Calculated properties

When Eu2O2I [I4/mmm, No. 139] is calculated with r2SCAN, the cell volume per atom is 23 Å³ per atom. We ran r²SCAN+rVV10 on CaThSi3 [Cmcm] and found that its cell volume per atom is 21 Å³ per atom. When Bi2MgS4 [R-3m, No. 166] is calculated with r²SCAN+rVV10, the cell volume per atom is 24 Å³ per atom. When LaPdAs [P6_3/mmc, No. 194] is calculated with r2SCAN, the cell volume per atom is 22 Å³ per atom. We ran r2SCAN on CaCu [Pm-3m, No. 221] and found that its cell volume per atom is 22 Å³ per atom. When LaPdBi [F-43m, No. 216] is calculated with r2SCAN, the cell volume per atom is 28 Å³ per atom. When UPt4Au [F-43m, No. 216] is calculated with r2SCAN, the cell volume per atom is 18 Å³ per atom. We ran r2SCAN on LaAlH6 [R-3m, No. 166] and found that its cell volume per atom is 10 Å³ per atom. When Li2CdCl4 [Imma, No. 74] is calculated with r2SCAN, the cell volume per atom is 22 Å³ per atom. We ran r2SCAN on ThIrGa3 [I4mm, No. 107] and found that its cell volume per atom is 19 Å³ per atom. We ran r2SCAN on Tm5Pd2Tl [I4/mcm, No. 140] and found that its cell volume per atom is 25 Å³ per atom. We ran r2SCAN on Hf4CS [R3m, No. 160] and found that its cell volume per atom is 18 Å³ per atom. When LuYTe3 [R-3] is calculated with r²SCAN+rVV10, the cell volume per atom is 34 Å³ per atom. We ran r2SCAN on CsIr2Sn2 [I4/mmm, No. 139] and found that its cell volume per atom is 29 Å³ per atom. We ran r²SCAN+rVV10 on TlSrOBr [P2_1/m, No. 11] and found that its cell volume per atom is 28 Å³ per atom. In the lab, LiYF4 (I41/a) shows a volume of 11.93 Å³/atom (diffraction). We ran r2SCAN on LiYF4 [P4/nbm, No. 125] and found that its cell volume per atom is 12 Å³ per atom. We ran r2SCAN on ErCoGa2 [Cmcm, No. 63] and found that its cell volume per atom is 17 Å³ per atom. When Cs3CaSnCl7 [I4mm] is calculated with r²SCAN+rVV10, the cell volume per atom is 34 Å³ per atom. When B1 BaO is calculated with r2SCAN, the cell volume per atom is 21 Å³ per atom. When Pa2NiGa4Sb2 [I4/mmm, No. 139] is calculated with r2SCAN, the cell volume per atom is 22 Å³ per atom. We ran r²SCAN+rVV10 on ThTe2 [Pnma, No. 62] and found that its cell volume per atom is 32 Å³ per atom. When Cs2Cu6Au9 [P4/mmm] is calculated with PBE, the cell volume per atom is 21 Å³ per atom. We ran r2SCAN on ScPtGa [Pnma, No. 62] and found that its cell volume per atom is 17 Å³ per atom. We ran r²SCAN+rVV10 on AgGaSnS4 [I-4] and found that its cell volume per atom is 24 Å³ per atom. We ran PBE on Lu4YON4 [I4/m, No. 87] and found that its cell volume per atom is 14 Å³ per atom. When Cu3Te2 [P4/nmm, No. 129] is calculated with r2SCAN, the cell volume per atom is 20 Å³ per atom. When HeCu4Al8 [Pm-3m, No. 221] (spin-unpolarized) is calculated with r2SCAN, the cell volume per atom is 15 Å³ per atom. We ran r2SCAN on CaScO2Cl [C2/m] and found that its cell volume per atom is 17 Å³ per atom. When RbTl(IO3)2 [R3m] is calculated with r2SCAN, the cell volume per atom is 19 Å³ per atom. We ran r²SCAN+rVV10 on Pa2N2Te [P-3m1, No. 164] and found that its cell volume per atom is 20 Å³ per atom. We ran r2SCAN on Pr2Ir3Ge5 [Ibam] (no spin) and found that its cell volume per atom is 19 Å³ per atom. We ran r²SCAN+rVV10 on SrBiSbO6 [P312, No. 149] and found that its cell volume per atom is 15 Å³ per atom.